- Sn3Co6TiSi3 in P3m1: PET-OMat-S (machine-learned potential) volume 14 Å³ per atom
- lead titanate in P4mm: DFT-PBEsol volume 13 Å³ per atom; vs observed: volume 12.67 Å³/atom (158 K, diffraction)
- AlPtRuTi in P4mm: DFT-PBEsol volume 14 Å³ per atom
- MnKP in P4/nmm, under biaxial strain of -1.5% in the (001) plane: PET-OMat-S (machine-learned potential) (remark: not the ground state) volume 25 Å³ per atom; vs observed: unstrained MnKP (P4/nmm): volume 23.36 Å³/atom (diffraction)
- LiBiO2 in I41/amd: PW91 volume 14 Å³ per atom; vs observed: LiBiO2 (Ibam): volume 14.51 Å³/atom (diffraction)
- YAP (yttrium orthoaluminate): PET-OMat-S (machine-learned potential) volume 10 Å³ per atom; vs observed: YAlO3 (P63/mmc): volume 12.34 Å³/atom (diffraction)
- PtNa2H4 in I4/mmm: PET-OMAD-S (machine-learned potential) volume 13 Å³ per atom; vs observed: volume 13.49 Å³/atom (diffraction)
- HfSi2N4 in Cc, -1.2% [100] uniaxial strain: DFT-PBE volume 11 Å³ per atom
- GaInTeSe in P2/m, -1.6% [001] uniaxial strain: PET-MAD-S 1.6 (machine-learned potential) volume 25 Å³ per atom
- Zr2Nb4C3N3 in P3m1, +2.4% biaxial strain in the (10-10) plane: DFT-PBE volume 12 Å³ per atom
- AlGaNAs in Pmm2, +0.75% [100] uniaxial strain: DFT (LDA) volume 16 Å³ per atom
- AlGaNP in P3m1: DFT (r2SCAN) volume 15 Å³ per atom
- PtSn3S8 in R-3m, under biaxial strain of -0.8% in the (0001) plane: vdW-DF volume 25 Å³ per atom
- antifluorite sodium selenide in Fm-3m: DFT (r2SCAN) volume 26 Å³ per atom; vs observed: volume 26.31 Å³/atom (diffraction)
- wurtzite aluminum arsenide, under biaxial strain of +2% in the (0001) plane: CHGNet 0.3.0 (machine-learned potential) volume 24 Å³ per atom; vs observed: unstrained AlAs (F-43m): volume 22.67 Å³/atom (diffraction)
- β-Fe2PO5, at 5 GPa: DFT (r2SCAN) volume 11 Å³ per atom; vs observed: Fe2PO5 (I41/amd) at ambient pressure: volume 11.08 Å³/atom (293 K, diffraction)